Compound; Symmetry; Case; Method; Remark; Result; observed
3R-CuAlO₂; -; +0.5% biaxial strain in the (0001) plane; rigid-ion Morse (force field); -; mean atomic volume 9.9 A^3/atom; unstrained CuAlO2 (R-3m): volume = 10.04 Å³/atom (diffraction)
hexagonal PdTe; -; -; DFT-PBEsol; -; "DOS within ~0.2 eV of E_F 0.499 states/eV per atom; average Fermi velocity 5.885 10⁵ m/s; shear modulus (VRH average) 23.76 GPa; E_VRH 66.75 GPa; C11 152.5 GPa; C12 114.9 GPa"; -
W₂IrPt; Pmm2, orthorhombic; -; DFT-PBEsol; -; mean atomic volume 14.9 A^3/atom; -
RuAl; P2₁3, cubic; -; PET-OMAD-S (machine-learned potential); without LO-TO splitting; highest phonon wavenumber at q = 0 (without LO–TO splitting) 397 cm^-1; -
BeCdSSe; P3m1, trigonal; -2.4% biaxial strain in the (0001) plane; HSE06@PBE; -; theoretical energy gap 1.63 eV; -
Ru; -; -; DFT-PBEsol; without LO-TO splitting; highest phonon wavenumber at q = 0 (without LO–TO splitting) 266 cm^-1; -
Mg₅Al₃; Amm2, orthorhombic; -; DFT-r2SCAN; doubtful: it includes the strain energy of another functional's geometry; mixing enthalpy (reference states: Mg and Al, both in space group P63/mmc) 12.01 meV per atom; -
KF; Fm-3m; -; DFT-PBEsol; -; "VRH Poisson's ratio 0.273; longitudinal wave velocity of the polycrystalline aggregate 4.758 km s⁻¹; v_t (polycrystal) 2.660 km s⁻¹; Debye temperature Θ_D from the average sound velocity 333.3 K"; Poisson's ratio = 0.28, longitudinal speed of sound = 4.618 km/s (rock salt, 295 K, Hill average of single-crystal constants, ultrasonic pulse), transverse speed of sound = 2.59 km/s (at 298 K), Debye temperature = 336 K (measured at about half the Debye temperature)